First-principles data

Ti₃FeIr₄B₂ in #127 / DFT (r2SCAN) / average volume per atom 13 Å3/atom
pyrochlore lead titanate / DFT (PBE) / average volume per atom 14 Å3/atom; vs experiment: PbTiO3 (P4mm): volume = 12.67 Å³/atom (158 K, diffraction)
Ba₃In₂P₄ in #15 / r²SCAN+rVV10 / average volume per atom 30 Å3/atom
ordered Cs₀.₅Rb₀.₅TaO₃ in #12 / DFT (r2SCAN) / average volume per atom 17 Å3/atom
KHf₂S₄ in #10, NM calculation / DFT (PBE) / average volume per atom 26 Å3/atom
Ta2OsIrSi2 in Pmn21 / DFT (PBE) / average volume per atom 15 Å3/atom
ZrTa₅B₆C₄ in #166 / DFT (r2SCAN) / average volume per atom 10 Å3/atom
ScTiN₂ in #141 / DFT (PBE) / average volume per atom 10 Å3/atom
Sc3CNF2 in P21/m / r²SCAN+rVV10 / average volume per atom 12 Å3/atom
KGd₂CrS₅ in #63 / DFT (PBE) / average volume per atom 23 Å3/atom
YPtIn in Pnma / DFT (PBE) / average volume per atom 22 Å3/atom
NaSO₃F·H₂O in #4 / r²SCAN+rVV10 / average volume per atom 12 Å3/atom
K2O in Fd-3m / hybrid DFT (HSE06) / average volume per atom 65 Å3/atom; vs experiment: K2O (Fm-3m): volume = 22.22 Å³/atom (diffraction)
ScTc₂Si in #63 / DFT (r2SCAN) / average volume per atom 15 Å3/atom
CsLaTe2 in R-3m / DFT (PBE) / average volume per atom 44 Å3/atom
Cs₂TcF₆ in #164 / DFT (r2SCAN) / average volume per atom 19 Å3/atom; vs experiment: volume = 18.66 Å³/atom (200 K, diffraction)
NaV₂O₄ in #40 / r²SCAN+U / average volume per atom 10 Å3/atom; vs experiment: NaV2O4 (C2/c): volume = 11.58 Å³/atom (293 K, diffraction)
Y₂MgGeO₆ in #14 / DFT (r2SCAN) / average volume per atom 11 Å3/atom
KLaOsO₆ in #149 / DFT (r2SCAN) / average volume per atom 18 Å3/atom
CaGe₂F₆ in #43 / DFT (PBE) / average volume per atom 27 Å3/atom
Rb₄Cr₃Cl₁₀ in #5 / r²SCAN+U+rVV10 / average volume per atom 27 Å3/atom
NaSr₂GdTe₄ in #119 / r²SCAN+rVV10 / average volume per atom 34 Å3/atom
ordered Ta₀.₂₅Nb₀.₇₅B in #25 / DFT (PBE) / average volume per atom 11 Å3/atom
Ca₅Rh₉Si₄ in #166 / DFT (r2SCAN) / average volume per atom 17 Å3/atom